1. tetragonal TlS (space group I4/mcm, tetragonal): r2SCAN0 calculated band gap 2.28 eV; vs observed: band gap = 0.94 eV (thermal gap from electrical transport)
2. LaAl (space group Cmcm, orthorhombic): DFT-r2SCAN lattice constant a 9.473 Å, lattice constant b 7.793 Å, lattice constant c 5.756 Å
3. zinc-blende InP (space group F-43m): RPBE elastic constant C33 81.5 GPa, elastic constant C44 40.1 GPa, elastic constant C66 40.1 GPa; vs observed: C44 = 46 GPa
4. GdPt (space group Pnma, orthorhombic): HSE06, corrected for spin-orbit coupling energy of formation -1.24 eV/atom; vs observed: formation enthalpy = -1.133 eV/atom (powder, direct synthesis calorimetry)
5. LaIr<sub>3</sub> (space group R-3m, rhombohedral): r2SCAN+D3 energy of formation -0.57 eV/atom
6. PbAlO(BO<sub>3</sub>) (space group Pnma, orthorhombic): BLYP elastic constant C33 115 GPa, elastic constant C44 66.6 GPa, elastic constant C66 46.9 GPa
7. tetragonal WSi<sub>2</sub> (space group I4/mmm, tetragonal): revPBE+D3 lattice constant a 3.171 Å, lattice constant c 7.759 Å; vs observed: a = 3.211, c = 7.829 Å (C11, tetragonal)
8. EuZn<sub>2</sub>P<sub>2</sub> (space group P-3m1, trigonal): optB86b-vdW spin moment of Eu 6.70 μB